LaCu2Ga2 in I4/mmm by r²SCAN → lowest optical phonon frequency at Γ (imaginary shown as negative) 39.24 cm-1
CaMnSi2O6 in R-3 by HSE → lattice constant a 5.261 Å, unit cell dimension c 16.02 Å, ρ 3.207 g/cc, avg. NN distance rNN 1.714 Å, shortest Ca–X distance (X in the first shell) 2.363 Å, longest center-to-vertex distance in the Ca coordination polyhedron 2.363 Å [observed: CaMnSi2O6 (johannsenite, C2/c): density 3.52 g/cm³]
CdHgTe2 in R3m by GGA-PBEsol → lowest optical phonon frequency at Γ (imaginary shown as negative) 19.31 cm-1
Cu2CoCrO4 in C2/m by GGA-PBEsol → formation energy -1.18 eV atom⁻¹
ScGaAl2N4 in P3m1 by r²SCAN → hole effective mass mh* harmonically averaged over directions 0.841 m0
Pb2HgSeS2 in C2/c by r²SCAN → compression modulus 33 GPa
MgLaCoAl2 in P4/mmm by HSE (remark: doubtful: it includes the strain energy of another functional's geometry) → formation energy -0.31 eV atom⁻¹
V5S4 in I4/m by vdW-DF3-opt1 → formation energy -1.10 eV atom⁻¹
PdHgS2 in P3m1, on the lattice of PtHgS2 by r²SCAN → theoretical lowest direct bandgap 0.579 eV
BaLaNiO4 in I4mm by GGA-PBEsol → elastic stiffness coefficient c33 248.9 GPa, elastic stiffness coefficient c44 57.28 GPa, Poisson's ratio from the Hill-averaged bulk and shear moduli 0.309, polycrystalline longitudinal sound velocity 5.710 km/s, isotropic aggregate VS 2.999 km/s, Debye characteristic temperature from elastic data 420.8 K [observed: BaLaNiO4 (tetragonal K2NiF4 type, I4/mmm): Debye temperature 327 K (ceramic, calorimetric, low-temperature specific heat below 16 K)]
NbTa in Cmmm by GGA-PBEsol → theoretical VBM–CBM gap 0.00 eV
nickel trialuminide in C2/m, under uniaxial strain of +1% in the [100] direction by MEAM (force field) (remark: without LO-TO splitting) → maximum zone-center phonon frequency (no LO-TO splitting) 401 cm-1